Within DFT-PBEsol, the (1 0 0) HfZrSn surface (P4/nmm) (6.1 Å film) is found to have a work function Φ of 3.85 eV.
HfIrSb (P-42m) was studied in DFT-r2SCAN, where its E_form equals -0.76 eV per atom.
Within PET-OMat-S (machine-learned potential), Mg2V3O8 (C2/m) is found to have an atomic volume of 11.0 Å³/atom.
Within r2SCAN+rVV10, a neutral F vacancy defect (site 1 of 3) in a sheet of Ge2SnF8 (33-atom cell) is found to have a total spin magnetic moment of the cell of 1 μB and a highest spin magnetic moment among all atomic sites of 0.198 μB.
A sheet of HfS2 was studied in DFT-HSE06, where its conduction band minimum below the vacuum level equals 4.87 eV.
Within PET-MAD-S 1.6 (machine-learned potential), Zr substituting for Y in YScCS (R3m) (1 in 13) is found to have a substitution energy of -0.51 eV.
CaAg3In (I4mm) was studied in rev-vdW-DF2 (remark: doubtful: it includes the strain energy of another functional's geometry), where its E_form equals -0.17 eV per atom.
A Cu substitutional on Ni in Ni2GaO4 (I41/amd) (1 in 8) was studied in AM05 (remark: doubtful), where its electronic density of states near the Fermi level (within about 0.4 eV) equals 0.558 states/eV per atom, its DOS spin polarization near EF equals 61.80 %, its total spin magnetic moment of the cell equals 9.016 μB and its highest spin magnetic moment among all atomic sites equals 1.149 μB.
Within SevenNet-0+D3(BJ) (machine-learned potential), a neutral Ga vacancy defect (site 6 of 6) in Ga3AlP4 (P3m1) (48-atom cell, from the pure elements) is found to have an energy of formation of 3.04 eV.
A Ta substitutional on Zr in HfZr2B6 (P6/mmm) (1 in 12) was studied in r2SCAN+D3(BJ)-ATM, where its electronic density of states near the Fermi level (within about 0.4 eV) equals 0.113 states/eV per atom.
Within HISS, a neutral Mo vacancy defect in TiMoAl4 (I-4m2) (48-atom cell) is found to have an electronic density of states near the Fermi level (within about 0.4 eV) of 0.362 states/eV per atom.
Within DFT-HSE06, the (0 1 0) SrLaCuSe3 surface (P21/m) (8.2 Å film) is found to have an average nearest-neighbor distance of 2.666 angstrom, a slab thickness d between the centres of the outermost atoms of 7.503 angstrom and a shortest interatomic distance of 2.349 angstrom.
Within r2SCAN+D3(BJ), a neutral In vacancy defect (site 1 of 2) in Mg7In4Sn (P-3m1) (48-atom cell) is found to have an electronic density of states near the Fermi level (within about 0.4 eV) of 0.342 states/eV per atom.
A neutral Ga antisite on the Sb site (site 2 of 6) in InGa7Sb8 (Pmm2) (32-atom cell, from the pure elements) was studied in DFT-r2SCAN, where its energy of formation equals 1.21 eV.
Within DFT-PBEsol, Hf2IrSi2 (P4/mbm) is found to have an elastic modulus C33 of 279.1 GPa, an elastic modulus C44 of 127.2 GPa, a Poisson's ratio (Hill) of 0.254, an isotropic aggregate VP of 5.307 km s⁻¹, a transverse wave speed cT in a polycrystalline solid of 3.050 km s⁻¹ and a Debye temperature derived from elastic moduli of 400.7 K.
Within r2SCAN+SOC, the (1 0 0) BaCuSe2 surface (P4/nmm) (9.1 Å film) is found to have a specific surface energy of 0.55 J/m2.
Within DFT-r2SCAN, a neutral La antisite on the Co site in LaCoGa6 (P4/mmm) (32-atom cell, from the pure elements) is found to have an energy of formation of 3.38 eV.
Within DFT-PBEsol, the (1 0 1) Au2Sn surface (I4/mmm) (13.6 Å film) is found to have an electronic density of states near the Fermi level (within about 0.2 eV) of 0.324 states/eV per atom.
the (0 0 1) InSnI3 surface (C2/m) (11.6 Å film) was studied in DFT-r2SCAN, where its specific surface energy equals 0.06 J/m2.
A neutral N vacancy defect (next to 2 Ge and 1 Si) in SnGe4SiN8 (I-4) (28-atom cell, from the pure elements) was studied in DFT-PBEsol, where its energy of formation equals 3.13 eV.
Within DFT-r2SCAN, an Au substitutional on Co in CaCoSi (P4/nmm) (1 in 8) is found to have an electronic density of states near the Fermi level (within about 0.4 eV) of 0.561 states/eV per atom.
A Pb substitutional on Hf (8-fold site) in Hf5Ge3 (P63/mcm) (1 in 20) was studied in DFT-r2SCAN, where its length of lattice vector a equals 7.983 angstrom, its unit-cell edge length c equals 5.550 angstrom, its average distance from the dopant site to its 8 nearest neighbors equals 2.900 angstrom and its per-atom volume change ΔV/V0 equals 1.488 %.
Within DFT-PBEsol, cubic spinel CdIn2O4 is found to have an atomic volume of 13.9 Å³/atom. In experiments on CdIn2O4 (Fd-3m), the volume is 13.75 Å³/atom (diffraction).
the (0 1 0) TlCdBr3 surface (Pnma) (8.2 Å film) was studied in DFT-PBEsol (remark: doubtful: a label or description may not fit the structure that was computed), where its theoretical E_gap equals 3.51 eV.
the (10-10) Hf6ZrTi2 surface (P6/mmm) (4.2 Å film) was studied in DFT-PBEsol, where its electronic density of states near the Fermi level (within about 0.2 eV) equals 2.099 states/eV per atom.
A Ge substitutional on Si (site 4 of 6) in Si11C (P-4m2) (1 in 44) was studied in SOGGA, where its electronic density of states near the Fermi level (within about 0.4 eV) equals 0.077 states/eV per atom.
Within r2SCAN+D3(BJ), a neutral Sc vacancy defect (6-fold site) in Sc2ZnO4 (R3m) (28-atom cell, from the pure elements) is found to have an energy of formation of 13.77 eV.
Mg2Hg3Te3SSe (C2221) was studied in DFT-HSE06, where its atomic volume equals 31.1 Å³/atom.
Sc2CoSiGe (C2/m) was studied in DFT-HSE06, where its theoretical E_gap equals 0.00 eV.
Within DFT-PBEsol, LaCoAs2 (P4/nmm) is found to have a lowest zone-centre optic mode frequency (negative when imaginary) of 62.06 cm⁻¹.
A neutral S vacancy defect in Na2SO3 (P-3) (36-atom cell) was studied in r2SCAN0, where its theoretical largest spacing between adjacent energy levels near the Fermi level equals 2.671 eV, its theoretical energy gap between occupied and unoccupied states equals 0.000 eV, its total spin magnetic moment of the cell equals 4 μB and its highest spin magnetic moment among all atomic sites equals 1.274 μB.
Within GAM, a P substitutional on Sb (6-fold site) in YPd6Sb4 (P-6m2) (1 in 12) is found to have a substitution energy of 0.38 eV.